DFT (r2SCAN) gives CoGaO4Zn [Imma, No. 74] a largest local spin magnetic moment μ_spin of 0.000 Bohr magnetons. DFT-PBE gives paraelectric hexagonal MnO3Y [P63/mmc, No. 194] (under biaxial strain of +1% in the (10-10) plane) a largest local spin magnetic moment μ_spin of 3.590 Bohr magnetons. When unstrained MnO3Y (hexagonal ferroelectric, P63cm) is measured, the ordered moment is 3 μB (for Mn, neutron diffraction). PBE+U predicts that Fe2O6RbTa [Imm2, No. 44] has a largest local spin magnetic moment μ_spin of 4.210 Bohr magnetons. DFT-PBE predicts that MnO6Sr2Ti [P4/mmm, No. 123] (under biaxial strain of -0.8% in the (001) plane) (remark: not the ground state) has a largest local spin magnetic moment μ_spin of 2.605 Bohr magnetons, a strain energy E_s of 1.765 meV/atom and an average in-plane stress (tensile positive) of -2.767 GPa. DFT-PBEsol gives CoF2 [P42/mnm, No. 136] (under biaxial strain of -4.5% in the (001) plane, other dimensions fixed) a largest local spin magnetic moment μ_spin of 2.533 Bohr magnetons and an average in-plane stress (tensile positive) of -13.97 GPa. When unstrained CoF2 (P42/mnm) is measured, the ordered moment is 2.57 μB (for Co, at a low temperature). PBE+U gives BiF2FeO2 [C2/c, No. 15] a largest local spin magnetic moment μ_spin of 4.350 Bohr magnetons. DFT (r2SCAN) predicts that SrFe3Ti4O12 [Im-3] has a largest local spin magnetic moment μ_spin of 3.650 Bohr magnetons. DFT-PBE predicts that BCr2P2V2 [P-62m, No. 189] has a largest local spin magnetic moment μ_spin of 0.230 Bohr magnetons. PBE+U gives Ba3NiSi2O8 [C2/c] a largest local spin magnetic moment μ_spin of 1.830 Bohr magnetons. DFT (r2SCAN) gives CsFeO6Te2 [P63mc, No. 186] a largest local spin magnetic moment μ_spin of 4.160 Bohr magnetons. DFT-PBE predicts that AsClMn2 [P4mm, No. 99] (under biaxial strain of +2.4% in the (001) plane) has a largest local spin magnetic moment μ_spin of 4.161 Bohr magnetons. DFT-PBE gives As5Fe8Ni4 [I4/m, No. 87] a largest local spin magnetic moment μ_spin of 1.870 Bohr magnetons. DFT (r2SCAN) predicts that CoF6Ni [P42nm, No. 102] has a largest local spin magnetic moment μ_spin of 1.790 Bohr magnetons. PBE+U predicts that CoLi3Mn2O6 [P1, No. 1] has a largest local spin magnetic moment μ_spin of 3.840 Bohr magnetons. hybrid DFT (HSE06) gives an atomically thin sheet of Br6CrV a largest local spin magnetic moment μ_spin of 3.097 Bohr magnetons. PBE+U gives MnPbSnO5 [C2/m] a largest local spin magnetic moment μ_spin of 3.070 Bohr magnetons. PBEsol0 predicts that CdMnSe2 [Cm] (+1.6% biaxial strain in the (010) plane) has a largest local spin magnetic moment μ_spin of 4.439 Bohr magnetons. MS2 gives an atomically thin sheet of Br2Co (isotropic in-plane strain of -1.5%) a largest local spin magnetic moment μ_spin of 2.505 Bohr magnetons, a strain energy E_s of 3.644 meV/atom and an average in-plane stress σ_2D (+ tensile, − compressive) of -0.883 N/m. PBE+U gives åkermanite-type Ba2CoGe2O7 a largest local spin magnetic moment μ_spin of 2.700 Bohr magnetons. Experiment gives it an ordered moment of 2.81 μB (for Co, extrapolated to 0 K, by neutron diffraction, on a single crystal). hybrid DFT (HSE06) gives ordered Ge0.5Si0.5CrS3 [R3, No. 146] (remark: not the ground state) a largest local spin magnetic moment μ_spin of 3.156 Bohr magnetons. PBE+U gives As3CoKO9 [Cc, No. 9] a largest local spin magnetic moment μ_spin of 2.750 Bohr magnetons. DFT-PBE predicts that CoCr2P3 [Pm, No. 6] has a largest local spin magnetic moment μ_spin of 1.360 Bohr magnetons. hybrid DFT (HSE06) predicts that a sheet of CoCl2 (+2.4% biaxial strain in its plane) has a largest local spin magnetic moment μ_spin of 2.694 Bohr magnetons. DFT-PBE gives GeNi3Ta2 [P63/mmc, No. 194] a largest local spin magnetic moment μ_spin of 0.000 Bohr magnetons. DFT-PBEsol gives Ba3IrMn2O9 [R3m] a largest local spin magnetic moment μ_spin of 2.238 Bohr magnetons. DFT-PBE gives Al2CV3 [P4132, No. 213] a largest local spin magnetic moment μ_spin of 0.000 Bohr magnetons. mBJ predicts that OV [R-3m, No. 166] (under uniaxial strain of -1% in the [0001] direction) has a largest local spin magnetic moment μ_spin of 2.441 Bohr magnetons. PBE+U gives Mg4MnO5 [P3m1, No. 156] a largest local spin magnetic moment μ_spin of 4.570 Bohr magnetons. DFT-PBE predicts that Co5Ga3GeSi [Cmcm, No. 63] has a largest local spin magnetic moment μ_spin of 0.240 Bohr magnetons. HSE03 predicts that an atomically thin sheet of Cl2I2MnPb has a largest local spin magnetic moment μ_spin of 4.550 Bohr magnetons. DFT (r2SCAN) predicts that AgF11Hf2Mn [C2/m, No. 12] has a largest local spin magnetic moment μ_spin of 4.650 Bohr magnetons. HSE03 predicts that O8Ti3W [P1, No. 1] has a largest local spin magnetic moment μ_spin of 0.583 Bohr magnetons.